La2AgSi2 (C2/m) | PET-OMAD-S (machine-learned potential) (remark: without LO-TO splitting) | highest zone-center phonon frequency 381 cm⁻¹
Ba2 Cu2 S5 U1 (C2/m) | PET-OMat-S+D3(BJ) (machine-learned potential) (remark: without LO-TO splitting) | highest zone-center phonon frequency 350 cm⁻¹
Cd5ZnS2Te4 (P3m1) | SOGGA (remark: without LO-TO splitting) | highest zone-center phonon frequency 306 cm⁻¹
O3-LiCrO2, uniaxial strain ∥ [0001]: +0.8% | PBEsol (remark: not the ground state; without LO-TO splitting) | highest zone-center phonon frequency 563 cm⁻¹ [observed: unstrained LiCrO2 (R-3m): highest zone-centre phonon 589 cm⁻¹ (powder, Raman scattering at ambient conditions)]